Computed values

AM05 run on AgZnBi (C2/m), Cu substituting for Zn, 1 in 8 finished: DOS near EF (about ±0.4 eV) = 0.270 states/eV per atom
r2SCAN run on Sn2Si4C5Ge (P2), neutral Ge-on-Sn antisite, 24-atom cell, from the pure elements finished: defect formation energy = -0.82 eV
SOGGA run on Ba2CuSn3 (Fmmm), neutral vacant Cu site (Va_Cu), 24-atom cell finished: DOS near EF (about ±0.4 eV) = 0.496 states/eV per atom
rVV10 run on ZrTiI4 (Cm), sheet, 2 layers finished: calculated direct band gap = 0.309 eV
r2SCAN run on FeCoZn, slab model of the (110) surface, about 10 Å thick, with Ni for the outermost Co finished: work function = 4.84 eV
r2SCAN run on YPd2Al3 (P6/mmm), neutral vacant Pd site (Va_Pd), 54-atom cell finished: DOS near EF (about ±0.4 eV) = 0.401 states/eV per atom
r2SCAN run on ThOsSi3 (I4mm), neutral vacant Si site (Va_Si) (5-fold site), 25-atom cell, from the pure elements finished: defect formation energy = 1.88 eV
PET-MAD-S 1.6 (machine-learned potential) run on SrAg2Al2 (Cmme), Sn at the Al position (Sn_Al) (4-fold site), 1 in 12 finished: energy of substitution = -0.20 eV
PBEsol run on CuNi5In2 (Amm2) finished: DOS near EF (about ±0.4 eV) = 0.980 states/eV per atom, ΔH_mix relative to Cu3In (P63/mmc) and Ni3In (P63/mmc) = -16.76 meV atom⁻¹
v2-sregTM run on SrPdGe3 (I4mm) finished: DOS near EF (about ±0.4 eV) = 0.333 states/eV per atom
r²SCAN+SOC run on Cd2GeAs4 (Pnma) (remark: doubtful: it includes the strain energy of another functional's geometry) finished: heat of formation = -0.15 eV/atom
LDA run on In4GaAs5(100) slab (I-4), 9.5 Å film finished: conduction band minimum below the vacuum level = 3.99 eV
r2SCAN run on InGaAl2P4 (Pmm2) finished: a = 3.937 Å, cell parameter along the b axis = 7.900 Å, length of lattice vector c = 5.567 Å
HSE06+D3 run on HfSnS4 (C2/c), sheet, 2 layers finished: conduction band minimum below the vacuum level = 5.45 eV
PBEsol run on Cd3Zn5S4Se4 (P3m1), neutral vacant Cd site (Va_Cd) (site 2 of 3), 48-atom cell, from the pure elements finished: defect formation energy = 2.61 eV
PBEsol run on Nb10CuRh (C2/m) finished: DOS near EF (about ±0.4 eV) = 0.938 states/eV per atom, G_VRH = 60.13 GPa, VRH Young's modulus = 163.3 GPa, ω_max(Γ) of the simulation cell = 248.7 1/cm, ν_VRH = 0.358, polycrystalline longitudinal sound velocity = 5.470 km s⁻¹
r2SCAN run on YSc2N3(100) slab (Cmcm), 17.1 Å film finished: conduction band minimum below the vacuum level = 2.36 eV
EAM (force field) run on Ag5CuAu2 (Pmm2) finished: bulk modulus K = 119 GPa
r2SCAN run on TiNb2Mo (F-43m) finished: a = 6.467 Å, density = 8.094 g/cm³, mean nearest-neighbour distance = 2.800 Å, shortest interatomic contact = 2.800 Å
HISS run on HfAuAg, slab model of the (110) surface, about 8 Å thick, with Cd for the outermost Ag finished: work function = 4.55 eV
PBEsol+DMFT run on copper(II) orthovanadate (P21/c), Ru at the vanadium position (Ru_V), 1 in 4 (remark: not the ground state) finished: maximum dynamically screened moment of a d shell in the paramagnetic state = 0.858 Bohr magnetons, largest instantaneous d-shell moment m_inst = 1.518 Bohr magnetons
LDA run on Nb2Mo2S7Se (Pm), N substituting for S (site 2 of 7), 1 in 14 finished: DOS near EF (about ±0.4 eV) = 0.556 states/eV per atom
PBEsol run on vacancy-ordered double perovskite cesium hexabromostannate(111) slab, 12.5 Å film finished: conduction band minimum below the vacuum level = 4.74 eV
r2SCAN run on CoAg (P3m1) finished: net spin moment = 0.93 Bohr magnetons per atom
r2SCAN run on In3Ga5P5As3 (Pmm2), neutral vacant In site (Va_In) (next to 2 As and 2 P), 32-atom cell, from the pure elements finished: defect formation energy = 2.72 eV
PBEsol run on BaMgAuGa2 (Imm2) finished: DOS near EF (about ±0.2 eV) = 0.490 states/eV per atom
BLYP run on Ti3AuAl2(010) slab (Cmmm), 5.9 Å film finished: DOS near EF (about ±0.2 eV) = 1.405 states/eV per atom
N12-SX run on Cd4ZnTe5(100) slab (I-4), 5.1 Å film finished: calculated direct band gap = 2.503 eV [expt.: bulk Cd4ZnTe5 (alloy, F-43m): band gap = 1.57 eV (300 K, optical transmission cut-on)]
PET-OMat-S (machine-learned potential) run on Cd5S3Te2 (Cm), Cl substituting for S (site 3 of 3), 1 in 9 finished: energy of substitution = -0.29 eV
PBEsol run on Sc8AgGa2 (C2/m) finished: DOS near EF (about ±0.4 eV) = 1.265 states/eV per atom
LDA run on TaCoNiSi3 (R3m) (remark: doubtful: it includes the strain energy of another functional's geometry) finished: heat of formation = -0.53 eV/atom
PBEsol run on D019 WIr3 (P63/mmc) (remark: doubtful) finished: DOS near EF (about ±0.2 eV) = 0.507 states/eV per atom